Calculated properties

Formula & Symmetry & Case & observed & Functional & Result \\
\hline
Pd$_2$Si & Immm, #71 & - & Pd2Si (P-62m): plasma energy = 2.8 eV (Drude fit to optical constants) & r2SCAN meta-GGA & density of states within about 0.2 eV of the Fermi level 0.308 states/eV per atom; mean Fermi velocity 8.941 10⁵ m/s; Drude plasma energy (mean over directions) 7.245 eV; resistivity times mean free path, ρλ (mean over directions) 9.141 10⁻¹⁶ Ω m² \\
ZrSi$_2$ & Cmcm, #63 & [100] axis strained uniaxially by -1.5% & - & LAK & density of states within about 0.2 eV of the Fermi level 0.219 states/eV per atom \\